{"compound": "ZrW2O8", "space_group": "C2/c, No. 15", "measured": "ZrW2O8 (P213): volume = 17.44 Å³/atom (diffraction)", "method": "vdW-DF3-opt2", "volume [Å³ per atom]": 12.6}
{"compound": "CdGe2O2N2", "space_group": "R-3m, No. 166", "method": "HSE06+D3", "volume [Å³ per atom]": 11.7}